First-principles data

We ran PBEsol+DMFT on MnGa4Al in I4/mcm and found that its largest persistent d-electron local moment in the paramagnet is 1.256 μB and its largest instantaneous d-shell moment m_inst is 2.237 μB. When La4In2O in I4/mmm is calculated with vdW-DF3-opt2, the average DOS within approximately ±0.4 eV of the Fermi level is 0.958 states/eV per atom. When Ti3TaGa2C2 in P3m1 is calculated with HSE06 (remark: doubtful: it includes the strain energy of another functional's geometry), the ΔH_f is -0.9 eV/atom. We ran GGA-PBEsol on In substituting for Ga (In_Ga) in Sc3GaO in P6_3/mmc (1 out of 6) and found that its substitutional energy is 0.2 eV. When the (001) face of ordered Ba0.5Sr0.5 in I4_1/amd (9.6-Å-thick slab) is calculated with GGA-PBEsol, the work function is 2.5 eV. When MgPb4S4Se in C2/m is calculated with r²SCAN, the ΔH_f is -0.8 eV/atom. When the (11-20) face of ordered In0.75Al0.25As in P3m1 (10.5-Å-thick slab) is calculated with GGA-PBEsol, the calculated minimum direct band gap is 1.017 eV. We ran LDA on the (110) surface of In2SbSe in P4/mmm (14.8 Å film) and found that its work function is 4.6 eV. We ran MACE-MPA-0 (machine-learned potential) on YSO in Cmce and found that its G_H is 50.41 GPa, its Young's modulus E in the Hill approximation is 129.2 GPa, its Poisson's ratio (Voigt–Reuss–Hill average) is 0.281, its polycrystalline longitudinal sound velocity is 6.129 km/s, its shear sound speed (polycrystalline) is 3.382 km/s and its θ_D from the mean sound velocity is 434.7 K. When pentavanadium octasulfide in C2/m is calculated with r²SCAN, the average DOS within approximately ±0.4 eV of the Fermi level is 0.428 states/eV per atom, the spin polarisation near the Fermi level is 69.69 % and the largest local magnetic moment (spin contribution) is 1.929 μB. As measured, it has an ordered moment of 1.5 μB (for V, neutron diffraction). When Te2SeSO8 in Cm is calculated with MS2 (remark: doubtful: it includes the strain energy of another functional's geometry), the ΔH_f is -1.1 eV/atom. We ran GGA-PBEsol on the (11-20) face of La6RhCo in R-3 (10.1-Å-thick slab) and found that its surface energy σ is 0.9 J m⁻².